DFT results

1. orthorhombic Ti3Pt3Ge2Si(100) surface in Imm2, 8.3 Å film: r²SCAN valence band maximum below the vacuum level 4.35 eV
2. CdHgTe2 in Pnma, (001) surface, 18.0 Å film: TASK valence band maximum below the vacuum level 5.05 eV
3. tetragonal ordered Hf0.25Zr0.75N(110) surface in P4/mmm, 9.1 Å film: r²SCAN+SOC (remark: doubtful: it includes the strain energy of another functional's geometry) γ_surf 1.62 J/m²
4. cubic Au3In intermetallic in Pm-3m, V_{In}^0, 32-atom cell, Au-rich: HSE (remark: doubtful: it includes the strain energy of another functional's geometry) ΔEf 0.18 eV
5. orthorhombic Zn4SnPbTe8 (zinc tin lead telluride) in Amm2: r²SCAN density ρ 5.851 g/cm3, nearest-neighbor distance averaged over all atoms 2.680 angstrom, length of lattice vector a 8.612 angstrom, b lattice parameter 8.601 angstrom, c lattice constant 12.32 angstrom, average distance d_avg from Pb to the 4 nearest atoms 2.905 angstrom
6. monoclinic CuP2 (copper phosphide) in P2_1/c, (001) surface, 10.3 Å film: GGA-PBEsol calculated electronic band gap 0.00 eV; vs measured: bulk CuP2 (P21/c): band gap = 1.51 eV (optical absorption edge at room temperature)
7. α-Sn(311) surface in Fd-3m, 7.9 Å film, hydrogen-capped: PBEsol+D3(BJ) CBM depth below vacuum 3.94 eV
8. rhombohedral ordered In0.5Ga0.5MnO3 in R3: r²SCAN+rVV10 largest atomic spin magnetic moment 4.097 μ_B
9. akimotoite (MgSiO3) in R-3, Ta_{Mg}, 1 in 8: r²SCAN+rVV10 total spin moment per cell 3 μ_B, largest atomic spin magnetic moment 1.434 μ_B
10. tetragonal Sc4ZrNi5 intermetallic in P4/mmm, (101) surface, 6.1 Å film: GGA-PBEsol average DOS within approximately ±0.2 eV of the Fermi level 0.829 states/eV per atom
11. gamma′-TiCo3: r²SCAN (remark: doubtful) average DOS within approximately ±0.4 eV of the Fermi level 0.734 states/eV per atom, spin polarisation of the electronic states near the Fermi level -89.67 %, largest atomic spin magnetic moment 1.341 μ_B
12. delafossite CuAlO2 in R-3m, Br_{O}, 1 in 14: GGA-PBEsol substitution energy E_sub 6.37 eV
13. BaAg2AlSe4 in I222, (100) surface, 10.4 Å film: HSE (remark: doubtful: it includes the strain energy of another functional's geometry) γ_surf 0.32 J/m²
14. tetragonal V3Cu2 intermetallic in I4/mmm, (001) surface, 13.7 Å film: BLYP (remark: doubtful: it includes the strain energy of another functional's geometry) γ_surf 1.59 J/m²
15. tetragonal CaPdF4 (calcium palladium fluoride) in I4/mcm, Sr_{Ca}, 1 in 4: HSE calculated HOMO-LUMO gap 3.432 eV
16. orthorhombic In4Al2B2Sb5As3 in Imm2: GGA-PBEsol E_form 0.17 eV/atom
17. tetragonal ordered Mg0.5Hg0.5SiP2 in I-4, Ag_{Hg}, 1 in 5: rMS-RPBEl (remark: doubtful: it includes the strain energy of another functional's geometry) substitution energy E_sub 0.68 eV
18. Ba8AuAg3 in R-3m: AM05 average DOS within approximately ±0.4 eV of the Fermi level 0.691 states/eV per atom
19. tetragonal CaPtN (calcium platinum nitride) in P4_2/mmc, N_{i}^0, 24-atom cell, from the pure elements: r²SCAN (remark: doubtful) ΔEf 2.05 eV
20. monoclinic ordered GaTeBr0.5I0.5 in Cm, Te_{I}^0, 36-atom cell, from the pure elements: rVV10 ΔEf 1.77 eV
21. CuBiO3 (copper bismuth oxide), film with its surfaces parallel to the (100) planes, about 10 Å thick (on the ordered crystal's own axes), with Sb for the outermost Bi: GGA-PBEsol vacuum work function 6.06 eV
22. trigonal Sr3TiAl2O9 (strontium titanium aluminum oxide) in P-3m1, Sn_{Al}, 1 in 6: GGA-PBEsol average DOS within approximately ±0.4 eV of the Fermi level 0.507 states/eV per atom
23. trirutile-type MgTa2O6, Sn_{Ta}, 1 in 8: HSE (remark: doubtful: it includes the strain energy of another functional's geometry) substitution energy E_sub 7.50 eV
24. monoclinic ordered TiSi0.75Ge0.25 in P2/m, As_{Si} (site 1 of 3), 8.33% As: HSE average DOS within approximately ±0.4 eV of the Fermi level 0.373 states/eV per atom
25. tetragonal ZrPd14Au intermetallic in P4/mmm, C_{i}^0, 32-atom cell: GGA-PBEsol average DOS within approximately ±0.4 eV of the Fermi level 0.985 states/eV per atom
26. monoclinic La4Au3Ag intermetallic in Pm: MS-B86bl average DOS within approximately ±0.4 eV of the Fermi level 0.847 states/eV per atom
27. CoCuSn6 in R-3: r²SCAN mean atomic volume 23.1 A^3/atom
28. triclinic ordered Cs0.5Rb1.5Li2SiO4 in P1: GGA-PBEsol E_form -2.28 eV/atom
29. rhombohedral PtCu6 intermetallic in R-3m, Ag_{Pt}, 1 in 4: HSE average DOS within approximately ±0.4 eV of the Fermi level 0.226 states/eV per atom
30. orthorhombic CsKMgSnS4 in I222: MACE-MPA-0 (machine-learned potential) E_form -1.01 eV/atom
31. orthorhombic TiMo5PtAl intermetallic in Pmm2: HSE calculated electronic band gap 0.00 eV
32. monoclinic TiNb2C2 (titanium niobium carbide) in C2/c, (110) surface, 13.3 Å film: r²SCAN γ_surf 3.21 J/m²